HSE06 predicts that Al4IrYSi2 (P4/mmm) has a bulk modulus of 112 GPa. PET-MAD-S 1.6+D3(BJ) (machine-learned potential) predicts that AgYBaSSe2 (Cmcm) has a bulk modulus of 51 GPa. rVV10 predicts that InGa5Te3Se3 (Cm) has a bulk modulus of 26 GPa. MACE-MPA-0 (machine-learned potential) gives Bi5SbAs3Se3 (Cm) (remark: doubtful: it relaxed to a cell whose proportions differ from the given one's by over 8%) a bulk modulus of 35 GPa. SevenNet-l3i5 (machine-learned potential) predicts that BiHfLaO6 (P312) has a bulk modulus of 115 GPa. PET-OMat-S (machine-learned potential) gives GaIr2Ta (I4/mmm) a bulk modulus of 248 GPa. r2SCAN+D3(BJ) predicts that TiZrHfS6 (P3m1) has a bulk modulus of 39 GPa. PBEsol gives Nb4Ta3Hf (P4/mmm) a bulk modulus of 177 GPa. PBEsol predicts that InNiRhZr (F-43m) has a bulk modulus of 170 GPa. SevenNet-l3i5 (machine-learned potential) gives InAsO2 (R-3m) a bulk modulus of 163 GPa. PBEsol gives HfNbMo2 (Fm-3m) a bulk modulus of 201 GPa. PET-OMat-S+D3(BJ) (machine-learned potential) gives Ga3In2AsP4 (R3m) a bulk modulus of 69 GPa. PBEsol predicts that Zn4BeSeTe4 (Imm2) has a bulk modulus of 55 GPa. PET-OMat-S (machine-learned potential) gives HgAg2SiS4 (I-42m) a bulk modulus of 55 GPa. MACE-MPA-0 (machine-learned potential) gives Zn3Cu2Rh (P4/mmm) a bulk modulus of 127 GPa. SevenNet-l3i5 (machine-learned potential) gives CuAgSi (F-43m) a bulk modulus of 103 GPa. PET-OMat-S (machine-learned potential) predicts that Z-phase TaCrN (P4/nmm) has a bulk modulus of 303 GPa. PET-OMat-S (machine-learned potential) gives Cd4MgS3Te2 (I-4m2) a bulk modulus of 44 GPa. MACE-MPA-0+D3(BJ) (machine-learned potential) predicts that Sn5GeAs6 (Cm) has a bulk modulus of 36 GPa. SevenNet-l3i5 (machine-learned potential) gives SbPO4 (Cmcm) a bulk modulus of 39 GPa. Experiment gives SbPO4 (monoclinic layered, P21/m) a bulk modulus of 36 GPa (300 K, high-pressure powder XRD). PET-OMat-S (machine-learned potential) predicts that Bi2BaS4 (Cmcm) has a bulk modulus of 52 GPa. PET-OMat-S (machine-learned potential) predicts that CrW5 (P4/mmm) has a bulk modulus of 282 GPa. PBEsol gives Zn2Cd2SeS3 (C2) a bulk modulus of 66 GPa. PBEsol gives LuRb3Br4Cl2 (P-1) a bulk modulus of 13 GPa.